Calculated properties

| crystal | space group | system | theory | result | experiment |
|---|---|---|---|---|---|
| BaZnO2 | P3121 | - | HSE | computed smallest direct gap 3.978 eV | - |
| N3Cl | Cmc21 | at 2 GPa | TASK | computed smallest direct gap 2.914 eV | - |
| rhombohedral RbLi₂YCl₆ | R3̄ | - | DD-RSH-CAM | computed smallest direct gap 9.069 eV | - |
| monoclinic Sr₂HfSnO₆ | C2/m | - | r²SCAN | computed smallest direct gap 4.987 eV | - |
| Pb3Si2O7 | R-3c | - | SCAN0 | computed smallest direct gap 4.440 eV | - |
| rhombohedral magnesium germanium nitride | R3̄m | +1% uniaxial strain along [1-100] | WC | computed smallest direct gap 2.911 eV | MgGeN2 (Pna21): band gap 4.28 eV (film, optical transmittance) |
| rhombohedral strontium hexafluorogermanate | R3̄ | - | r²SCAN | computed smallest direct gap 7.301 eV | - |
| orthorhombic C₂N₂Te₂ | P2₁2₁2₁ | at 2 GPa | HSE06+D3 | computed smallest direct gap 2.991 eV | - |
| double perovskite Cs₂KBiBr₆ | - | - | optB88-vdW | computed smallest direct gap 3.404 eV | - |
| Sr2OTe | P4/nmm | - | GW (G0W0@PBEsol) | computed smallest direct gap 3.175 eV; median energy of the optical transitions 6.849 eV | - |
| orthorhombic ordered CdS₀.₂₅Se₀.₇₅ | Pmm2 | - | r²SCAN | computed smallest direct gap 1.109 eV | - |
| tetragonal Cs₂InF₅ | P4/mmm | +1.5% biaxial strain in the (001) plane, other dimensions held | RS-DDH | computed smallest direct gap 9.842 eV | - |